DFT results

Formula  Space group  Functional  Atomic volume [Å³ per atom]  observed
orthorhombic AgCs2F5  F222, orthorhombic  r2SCAN  22.1  -
CsLiPb2  Fd-3m  PBE  40.8  -
orthorhombic Bi2S3  Pnma, orthorhombic  r2SCAN+D4  24.0  volume 25.35 Å³/atom (diffraction)
hexagonal SnAgBa  P63/mmc, hexagonal  r2SCAN  32.9  -
BaBeI4  P4/nbm  r2SCAN+rVV10  37.7  -
orthorhombic Ni3Co2Pr  Pmma, orthorhombic  r2SCAN  14.2  -
cubic Cs3F  Pm-3m, cubic  r2SCAN+rVV10  55.8  -
YAcCl6  P-3  r2SCAN+rVV10  25.9  -
TiNbGa2  I4/mmm  r2SCAN  15.8  -
hexagonal GaAuTi  P63/mmc, hexagonal  r2SCAN  16.4  -
orthorhombic Co9H  Immm, orthorhombic  r2SCAN  10.0  -
orthorhombic CuBaO2  Cmcm, orthorhombic  r2SCAN+rVV10  15.9  -